Computed values

* monoclinic diantimony trisulfide [P2_1/c]: r²SCAN+rVV10 modulus of rigidity 14.1 GPa, Young's modulus 34.3 GPa, Poisson's ratio (μ) 0.21, density 4.32 g/cc, bulk modulus (K) 15.9 GPa, universal anisotropy factor AU 2.1; vs experiment: Sb2S3 (Pnma): bulk modulus 27.2 GPa (300 K, synchrotron powder XRD); Sb2S3 (black, Pnma): density 4.6 g/cm³ (298 K)